Simulation summary

Pb₃Sn₂HgTe₆ (#12); DFT (PBEsol); cell volume per atom: 31.5 Å³/atom
Ba₄As₂HBr (#166), biaxial ε∥ = +1.5%, (0001) plane; DFT (r2SCAN); cell volume per atom: 35.6 Å³/atom
HgRhNiIn (#216); WC; cell volume per atom: 15.9 Å³/atom
W₅Mo₄ (#139), biaxial ε∥ = -2%, (100) plane; hybrid DFT (HSE06); cell volume per atom: 15.2 Å³/atom
TiTa₂Mo₃ (#123); r²SCAN+SOC; cell volume per atom: 16.3 Å³/atom
theta-MnN (I4/mmm), +3% uniaxial strain along [110]; MACE-MPA-0 (machine-learned potential); cell volume per atom: 9.2 Å³/atom
AlBN₂ (#115), biaxial ε∥ = +0.75%, (110) plane; DFT (r2SCAN); cell volume per atom: 8.1 Å³/atom
CaIn2Zn3 (P4/mmm); DFT (PBEsol); cell volume per atom: 20.9 Å³/atom
YVO4 (I41/amd); PET-OMAD-S (machine-learned potential); cell volume per atom: 13.1 Å³/atom [measured: volume = 13.28 Å³/atom (diffraction)]
Li₃CeBi₂ (#164), biaxial ε∥ = -1.5%, (101̄0) plane; PET-OMat-S (machine-learned potential); cell volume per atom: 23.7 Å³/atom [measured: unstrained Li3CeBi2 (P-3m1): volume = 23.63 Å³/atom (200 K, diffraction)]
rubidium tellurate (Rb₂TeO₄) (#121); SCAN+rVV10; cell volume per atom: 28.8 Å³/atom
Li2InO2F (P-3m1); DFT (r2SCAN); cell volume per atom: 10.1 Å³/atom
Mg₂ZrN₂ (#164); DFT-LDA; cell volume per atom: 13.3 Å³/atom
K2MgGeS4 (I-42m); vdW-DF2; cell volume per atom: 25.7 Å³/atom
ScTiCo₂ (#139); PET-OMat-S (machine-learned potential); cell volume per atom: 14.2 Å³/atom
rhodium(III) fluoride (RhF₃) (#167); DFT-LDA; cell volume per atom: 11.0 Å³/atom [measured: volume = 11.64 Å³/atom (diffraction)]
Sr2CrWO6 (I4/m); DFT (PBEsol); cell volume per atom: 11.7 Å³/atom
CuGaTeSe (Cc); DFT-LDA; cell volume per atom: 23.3 Å³/atom
TiAl₂Si (#63); DFT (PBEsol); cell volume per atom: 15.2 Å³/atom
Li3Au4Zn (P4/mmm); DFT (PBEsol); cell volume per atom: 14.6 Å³/atom
sulfurous oxychloride (SOCl₂) (#11); PBEsol+D3 (remark: doubtful: it relaxed to a cell whose proportions differ from the given one's by over 8%); cell volume per atom: 22.4 Å³/atom
Ca₂LaTaO₆ (#12); MACE-MPA-0 (machine-learned potential); cell volume per atom: 14.6 Å³/atom
InAlSb2 (P3m1), -1.5% biaxial strain in the (0001) plane; r²SCAN+rVV10; cell volume per atom: 31.2 Å³/atom
Ag₂InAlSe₄ (#82); PET-OMAD-S+D3(BJ) (machine-learned potential); cell volume per atom: 24.8 Å³/atom